DFT results

## MgAl2S4 (space group Fd-3m, #227), -0.5% biaxial strain parallel to (001)
HSE06 results
calculated band gap: 3.5 eV
experiment: unstrained MgAl2S4 (Pnma): band gap 4.33 eV (single crystal, 13 K, optical absorption)

## Sr2ScTaO6 (space group P4/mmm, #123)
r2SCAN results
remark: doubtful
hole effective mass (harmonic mean over directions): 1.541 m0

## Heusler YAu2In (space group Fm-3m)
AM05 results
density of states within about 0.2 eV of the Fermi energy: 0.404 states/eV per atom
Fermi velocity averaged over the Fermi surface: 8.358 10⁵ m/s

## L12 PtFe3 (space group Pm-3m, #221)
PBE results
density of states within about 0.2 eV of the Fermi energy: 1.122 states/eV per atom
Fermi velocity averaged over the Fermi surface: 3.090 10⁵ m/s
spin polarization around the Fermi energy: -60.99 %
polycrystalline shear modulus in the Voigt-Reuss-Hill approximation: 29.36 GPa
isotropic Young's modulus in the Voigt–Reuss–Hill (VRH) scheme: 83.39 GPa
second-order elastic constant C11: 185.2 GPa